Simulation summary

| Compound | Space group | Case | Method | Remark | Result | experiment |
|---|---|---|---|---|---|---|
| CuPt5Se8 | F-43m | - | DFT-r2SCAN | - | total magnetic moment per atom 0.00 μB/atom | - |
| Cs2MnAs2 | Ibam | - | DFT-r2SCAN | - | formation enthalpy -0.54 eV atom⁻¹ | - |
| Ag3SiTe4 | I-42m | (001) surface | r²SCAN+rVV10 | - | E_surf 0.39 J m⁻² | - |
| tetragonal AgZn₆InTe₈ | P4̄2m, no. 111 | - | G0W0 with spin-orbit coupling | - | computed bandgap 1.61 eV | - |
| Ni3AlO6 | P-3m1 | - | DFT-r2SCAN | with most of the surface rearranged | Wulff shape elongation 1; area-averaged γ of the equilibrium crystal shape (ECS) 0.901 J m⁻²; energy of formation for a particle 5 nanometres in size -1.498 eV atom⁻¹; sphericity of the equilibrium crystal shape 0.85 | - |
| cubic CaIn (221) surface | Pm3̄m, no. 221 | - | DFT-r2SCAN | perhaps lowered by a distortion | E_surf 0.78 J m⁻² | - |
| tetragonal CaZn₁₁ (112) surface | I4₁/amd, no. 141 | - | DFT-r2SCAN | - | E_surf 1.18 J m⁻² | - |
| NbNiAs | Pnma | - | r²SCAN+rVV10 | - | formation enthalpy -0.61 eV atom⁻¹ | - |
| hexagonal Ti₄ZnN₂ (0001) surface | P6₃/mmc, no. 194 | - | RPBE | - | adsorption energy of atomic nitrogen at the GGA-RPBE level -2.26 eV | - |
| triclinic Ca₄HfN₄ | P1̄, no. 2 | - | DFT-HSE06 | - | computed bandgap 2.14 eV | - |
| PbZr15O32 | P1 | - | DFT-r2SCAN | - | formation enthalpy -3.56 eV atom⁻¹ | - |
| beta-NaFeO2-type MgSiN₂ | - | - | r²SCAN+rVV10 | - | computed bandgap 4.79 eV | band gap 5.6 eV (wurtzite-type superstructure, orthorhombic, powder, X-ray absorption and emission spectroscopy) |
| DySiO | R-3m | - | DFT-r2SCAN | no self-trapped carrier was found | EST(h⁺) 0.00 eV | - |
| orthorhombic ordered In₀.₅Al₀.₅N | Pmc2₁, no. 26 | - | evGW0 from r²SCAN | - | evGW0 direct band gap 3.02 eV | In0.5Al0.5N (alloy, wurtzite, P63mc): optical gap 2.56 eV (film, sputtered on sapphire, degenerate n-type 10^20-10^21 cm-3, Burstein-Moss shifted) |
| orthorhombic WMo₂ | Fmmm, no. 69 | - | DFT-r2SCAN | - | total magnetic moment per atom 0.00 μB/atom | - |
| monoclinic K₂Hf₃Se₆ | C2/m, no. 12 | - | DFT-r2SCAN | - | formation enthalpy -1.56 eV atom⁻¹ | - |